DFT results

Formula	Symmetry	System	Functional	Result	expt.
CsNbN2	Pbca	-	the study of doping limits (r2SCAN, against HSE06's band edges)	n-type Fermi-level limit below EC -0.479 eV	-
Y2Cu2Zn (112) surface	Immm, orthorhombic	-	r2SCAN+rVV10	work function φ 3.60 eV	-
Zn2SnGeP4	I-4	-	HSE06 with spin-orbit coupling	calculated VBM–CBM gap 1.85 eV	-
cubic Laves phase HfNi2	-	-	PBEsol	average volume per atom 13.3 Å3/atom	volume 13.72 Å³/atom (diffraction)
Fe5Ni4	I4/mmm	elements: metals	r2SCAN	lowest antisite pair formation energy 0.34 eV	-
Zr2NbB6	P6/mmm	-	r2SCAN	ΔHf -0.96 eV atom⁻¹	-
Pt9Ag17As	R3m, rhombohedral	-	r2SCAN	average volume per atom 16.5 Å3/atom	-
Al2SeO6	P42/mnm, tetragonal	-	an optimally tuned hybrid (PBE-based)	tuned percentage of short-range HF exchange 29.2 %; WF spread Ω for the orbital used to tune the hybrid 0.77 Å²	-